## CoIn3Y8 (space group P63mc)
DFT-r2SCAN results
bulk modulus: 55 GPa

## Ba2InO6Zr (space group Fm-3m)
DFT-r2SCAN results
bulk modulus: 130 GPa

## P4ScZr3 (space group P2/c)
DFT-r2SCAN results
bulk modulus: 132 GPa

## BaGa2Mg2 (space group I4/mmm)
DFT-r2SCAN results
bulk modulus: 41 GPa

## NbV3Mo2 (space group P4/mmm)
DFT-r2SCAN results
bulk modulus: 212 GPa

## CaPd4Sn2 (space group I4/mcm)
DFT-r2SCAN results
bulk modulus: 115 GPa

## Ga2La2Ni (space group C2/m)
DFT-r2SCAN results
bulk modulus: 60 GPa

## CGaTa3 (space group Cmcm)
DFT-r2SCAN results
bulk modulus: 234 GPa

## C13H12AgN3O3 (space group P-1)
r2SCAN+rVV10 results
bulk modulus: 19 GPa

## La2Rh2Cu (space group Immm)
DFT-r2SCAN results
bulk modulus: 94 GPa

## Br6Cs2InK (space group P21/c)
r2SCAN+rVV10 results
bulk modulus: 18 GPa

## YbIn2 (space group P63/mmc)
DFT-r2SCAN results
bulk modulus: 50 GPa

## ordered ZrSb0.5P0.5 (space group P63/mmc)
DFT-r2SCAN results
bulk modulus: 121 GPa

## AgGaPd2 (space group P4/mmm)
DFT-r2SCAN results
bulk modulus: 145 GPa

## MnS4Ti (space group P2/m)
r2SCAN+rVV10 results
bulk modulus: 38 GPa

## Co2Ge4Tm3 (space group C2/m)
DFT-r2SCAN results
bulk modulus: 104 GPa

## Co2SiZr2 (space group C2/c)
DFT-r2SCAN results
bulk modulus: 169 GPa

## CGeSc3 (space group Pm-3m)
DFT-r2SCAN results
bulk modulus: 112 GPa

## Ba3MgRh2O9 (space group P63/mmc)
DFT-r2SCAN results
bulk modulus: 117 GPa

## IrSi2Zr (space group Cmcm)
DFT-r2SCAN results
bulk modulus: 176 GPa

## C3ScTa2 (space group Immm)
DFT-r2SCAN results
bulk modulus: 282 GPa

## AlLa2Si3 (space group Imm2)
DFT-r2SCAN results
bulk modulus: 80 GPa

## CrN2 (space group P-6m2)
DFT-r2SCAN results
bulk modulus: 347 GPa
measured: CrN2 (P63/mmc): bulk modulus = 286 GPa (in situ high-pressure X-ray diffraction)

## FeO10P2V2 (space group P21/c)
r2SCAN+U results
bulk modulus: 101 GPa